First-principles data

compound & space group & system & functional & volume [Å³ per atom] & experiment \\
\hline
GaGeO3 & P-31m & - & PET-OMat-S (machine-learned potential) & 13.1 & - \\
CrB-type zirconium monosilicide & - & +2.4% uniaxial strain along [010] & PET-OMat-S (machine-learned potential) & 18.0 & unstrained ZrSi (Cmcm): volume 17.49 Å³/atom (diffraction) \\
Sr2CdO3 & Imm2 & +0.8% biaxial strain in the (001) plane & AM05 & 15.9 & - \\
Rh4NiIrAl6 & I4/mmm & - & r2SCAN-L & 13.2 & - \\
Zr5SiN8 & R-3m & - & DFT (PBEsol) & 12.5 & - \\
Ca2Mg2AgAu3Zn2 & C2 & - & r2SCAN meta-GGA & 21.0 & - \\
NaHgI3 & C2/m & - & DFT (PBEsol) & 39.2 & - \\
FeCoNi2 & P4/mmm & +1% biaxial strain in the (001) plane & MACE-MPA-0 (machine-learned potential) & 11.3 & - \\
antiperovskite Sc3InC & - & - & DFT (PBEsol) & 18.2 & - \\
NiPdIn2 & P4/mmm & - & GAM & 17.3 & - \\
RbRhSe2 & R3m & - & vdW-DF2 & 27.2 & - \\
Mg2Pd3In & R-3m & - & DFT (PBEsol) & 17.8 & - \\